Calculations on cubic LaPo (#225) with GGA-PBEsol yield a density of states within about 0.4 eV of the Fermi level of 0.740 states/eV per atom.
Calculations on orthorhombic RbAlS2 (#40) with LAK yield a computed widest gap near the Fermi level of 3.649 eV and a computed gap between filled and empty levels of 3.649 eV.
Calculations on hexagonal Ti2CuAl3 (#194) with HSE yield a magnetic moment of 0.31 μB per atom.
With DD-r²SCANH, we obtain for neutral Sn on the Pb site (SnPb) in triclinic PbSn2S3 (#2) (simulation box of 36 atoms) a computed widest gap near the Fermi level of 1.634 eV and a computed gap between filled and empty levels of 1.634 eV.
Calculations on an atomically thin sheet of monoclinic TaSnS4 (#11) (1-layer) with HSE06+D3(BJ) yield a computed band gap of 0.00 eV.
With PBEsol+DMFT, we obtain for Cr on the Mo site (CrMo) in tetragonal HfMoO4 (#141) (1-in-4 replacement) a largest lasting moment of a d shell in the paramagnet of 2.065 μB and a largest instantaneous moment of a d shell of 2.310 μB.
With PBE0, we obtain for monoclinic Li2Ti6O13 (#12) a computed widest gap near the Fermi level of 5.438 eV and a computed gap between filled and empty levels of 5.438 eV. As measured, it has a band gap of 3.52 eV (powder).
Calculations on the (001) surface plane of cubic CsBH4 (#216) (10.8 Å thin film) with LDA yield an ionization energy of 6.53 eV.
With HSE, we obtain for Mo2RhNi (Pmmm) a density of states within about 0.2 eV of the Fermi level of 0.508 states/eV per atom and a mean Fermi velocity of 4.880 10⁵ m/s.
Calculations on the (100) surface of BaCo2Ge2 (I4/mmm) (9.9 Å film) with r²SCAN yield a computed band gap of 0.00 eV.
With MACE-MPA-0+D3(BJ) (machine-learned potential), we obtain for trigonal NaLiBe2P2 (#164) an elastic constant C44 of 33.83 GPa, a Poisson's ratio (Hill average) of 0.229, a longitudinal speed of sound in a polycrystal of 8.295 km/s, a transverse speed of sound in a polycrystal of 4.917 km/s and an elastic Debye temperature of 662.7 K.
With GGA-PBEsol, we obtain for a neutral vacancy on the Pd sublattice (VPd) (next to 4 Nb and 8 Pd) in tetragonal Nb4Pd5 (#139) (simulation box of 27 atoms) a density of states within about 0.4 eV of the Fermi level of 0.858 states/eV per atom.
Calculations on In on the Sb site (InSb) in rhombohedral PdPt2Sb2 (#166) (1-in-14 replacement) with MS1 (remark: doubtful: it includes the strain energy of another functional's geometry) yield a substitution energy of 0.46 eV.
With HSE, we obtain for the (001) surface plane of monoclinic Zr2Ti4MoN7 (#12) (13.5 Å thin film) a computed band gap of 0.00 eV.
With r²SCAN+D3(BJ), we obtain for tetragonal MgSc3Pd12 (#123) a density of states within about 0.4 eV of the Fermi level of 0.705 states/eV per atom.
With HSE, we obtain for Ca on the Mg site (CaMg) in tetragonal MgLa4Zn (#123) (1-in-4 replacement) a density of states within about 0.4 eV of the Fermi level of 1.030 states/eV per atom.
With GGA-PBEsol, we obtain for Al substituting for Ge in Ni2ZrGe2 (I4/mmm) (1 in 10) a substitution energy of 0.31 eV.
With mBEEF, we obtain for the (100) surface of HfNi2Cu (I4/mmm) (7.5 Å film) (remark: doubtful: it includes the strain energy of another functional's geometry) a surface energy of 2.17 J/m².
With HSE, we obtain for monoclinic Ga2PSb (#8) a formation energy of -0.33 eV per atom.
Calculations on alpha-Li2IrO3 (C2/m) with HSE yield a computed widest gap near the Fermi level of 1.923 eV and a computed gap between filled and empty levels of 1.477 eV. In experiments on it, the band gap is 0.34 eV (optical conductivity onset).
With rVV10, we obtain for neutral S on the W site (SW) in trigonal WMoS2Te2 (#164) (48-atom supercell, elemental reference states) a formation energy of 4.90 eV.
With HLE16, we obtain for Si substituting for Al in AgAlSe2 (P42/m) (1 in 8) a net spin moment of the cell of 0.992 μB and a largest spin moment on one atom of 0.227 μB.
With PET-OMat-S (machine-learned potential), we obtain for AuBiTe (P213) a shear modulus (Hill average) of 7.86 GPa, a Young's modulus (Hill average) of 22.48 GPa, an elastic constant C11 of 62.67 GPa, an elastic constant C12 of 49.03 GPa, an elastic constant C44 of 8.64 GPa and a Poisson's ratio (Hill average) of 0.430.
Calculations on monoclinic Hf2Nb3TiC6 (#12) with GGA-PBEsol (remark: without LO-TO splitting) yield a highest zone-center phonon of 713 cm⁻¹.
With r²SCAN+D3(BJ), we obtain for Zr3GeO (Cmcm) a formation energy of -1.67 eV per atom.
With GW (G₀W₀@PBEsol), we obtain for the (001) surface of CsHgBrI2 (P21/m) (8.2 Å film) a computed band gap of 4.60 eV.
Calculations on orthorhombic SrCaSn2O6 (#31) with HSE yield a computed widest gap near the Fermi level of 3.829 eV and a computed gap between filled and empty levels of 3.829 eV.
Calculations on hexagonal Y3PtGa3Sn2 (#189) with HSE (remark: doubtful: it includes the strain energy of another functional's geometry) yield a formation energy of -0.85 eV per atom.
Calculations on the (001) surface of Ra2GeO4 (I4/mmm) (6.7 Å film) with HSE12s yield an ionization energy of 3.80 eV.
Calculations on monoclinic Ir3Rh15Al16Ga2 (#12) (dopants close together) with GGA-PBEsol yield a density of states within about 0.4 eV of the Fermi level of 0.355 states/eV per atom and an interaction energy of the pair (negative for attraction) of 0.002 eV.
Calculations on Co on the Pd site (CoPd) (site 1 of 3) in orthorhombic La4Pd3Ag (#25) (1-in-12 replacement) with r²SCAN yield a lattice constant a of 3.990 Å, a lattice constant b of 4.710 Å, a lattice constant c of 11.12 Å, a mean distance from the doped site to its 9 nearest neighbours of 3.035 Å and a change in volume per atom of -1.130 %.
With HSE, we obtain for hexagonal Sc4InSnC2 (#187) a density of states within about 0.2 eV of the Fermi level of 0.193 states/eV per atom.